1. NbZrCN (space group No. 123), pressure: 4 GPa: GGA-PBE density of states at the Fermi level 0.341 states/eV per atom, average electron speed at the Fermi level 8.092 10⁵ m/s
2. ZrSiC2 (space group P3m1): PET-OMat-S (machine-learned potential) lowest optical phonon frequency at Γ (imaginary shown as negative) 30.68 cm⁻¹
3. Ca2VFeO5 (space group No. 9): r²SCAN net magnetic moment μ 0.0 μB per atom
4. LaFeS3 (space group No. 160): GGA-PBE calculated bandgap energy 0.0 eV
5. RbSn2AsBr2 (space group No. 187): GGA-PBEsol ρ_calc 4.972 g/cm³, mean nearest-neighbour distance 3.110 Å, length of lattice vector a 4.194 Å, unit-cell edge length c 12.23 Å, mean bond length between the Rb site and its 6 nearest neighbours 3.313 Å
6. Ga2AlP3 (space group No. 156), under biaxial strain of +2.4% in the (0001) plane: r²SCAN mean atomic volume 21 Å³ per atom
7. MnFe2CoB2 (space group No. 8), under biaxial strain of -0.8% in the (001) plane: r²SCAN net magnetic moment μ 1.5 μB per atom
8. C1b MnPtSb: GGA-PBE length of lattice vector a 6.229 Å, ρ_calc 10.22 g/cm³, mean nearest-neighbour distance 2.697 Å [experiment: a = 6.201 Å (C1_b half-Heusler, 298 K), density 10.38 g/cm³ (C1b, slowly cooled from 850 C, ordered)]
9. VN (space group Fm-3m): GFN1-xTB (tight binding) mean atomic volume 8 Å³ per atom [experiment: volume 8.82 Å³/atom (293 K, diffraction)]
10. MgSc2C2 (space group P-6m2), -0.5% biaxial strain in the (0001) plane: GGA-PBE length of lattice vector a 3.628 Å, unit-cell edge length c 6.846 Å, ρ_calc 2.942 g/cm³, mean nearest-neighbour distance 2.195 Å, shortest Sc nearest-neighbour distance 2.174 Å, maximum distance from Sc to its first-shell neighbors 2.498 Å
11. GeSiCSn (space group No. 156): GGA-PBE mean atomic volume 19 Å³ per atom
12. MnCu2Hf2F14 (space group P1): PBE+U length of lattice vector a 5.458 Å, unit cell dimension b 5.532 Å, unit-cell edge length c 9.171 Å
13. In4NPAs2 (space group No. 111), pressure: 0.5 GPa: GGA-PBEsol calculated bandgap energy 0.0 eV
14. face-centered cubic wolfram: r²SCAN DOS within ~0.2 eV of EF 1.222 states/eV per atom, average electron speed at the Fermi level 4.835 10⁵ m/s
15. WMo3S5Se3 (space group No. 6), +6.75% [010]/[001] shear strain: PET-OMat-S+D3(BJ) (machine-learned potential) (remark: without LO-TO splitting) highest optical phonon frequency at Γ 445 cm⁻¹
16. nickelous iodide (NiI2), 2D form: GGA-PBEsol (remark: not the ground state) calculated bandgap energy 0.1 eV
17. WMoO6 (space group No. 74), pressure: 2 GPa: r²SCAN length of lattice vector a 7.470 Å, unit cell dimension b 7.471 Å, unit-cell edge length c 7.954 Å, ρ_calc 5.623 g/cm³, mean nearest-neighbour distance 1.810 Å, shortest Mo nearest-neighbour distance 1.721 Å
18. HfMoN2 (space group P3m1): GGA-PBE DOS within ~0.2 eV of EF 0.492 states/eV per atom
19. half-Heusler ZrCoBi, +1.5% axial strain along [110] at fixed cross-section: GGA-PBEsol lowest optical phonon frequency at Γ (imaginary shown as negative) 171.8 cm⁻¹, average electronic part of the relative permittivity 20.39, n∞ (orientational average) 4.516
20. titanium(IV) oxide (TiO2) (space group No. 62), +1.5% [100]/[010] shear strain: GGA-PBE calculated bandgap energy 3.0 eV [experiment: unstrained TiO2 (phase not stated): band gap 3.03 eV (0 K, direct)]
21. HfZr2VS8 (space group No. 38): GGA-PBEsol (remark: doubtful: the average over energy may be far from the value at the Fermi level itself, and can even change the other way) DOS within ~0.4 eV of EF 0.172 states/eV per atom
22. ZrHfO4 (space group No. 123), pressure: 15 GPa: GGA-PBEsol mean atomic volume 10 Å³ per atom
23. aluminum monophosphide (AlP) (space group No. 187): GFN1-xTB (tight binding) mean atomic volume 18 Å³ per atom
24. Cd2SeTe (space group No. 115): PET-MAD-S 1.6 (machine-learned potential) mean atomic volume 32 Å³ per atom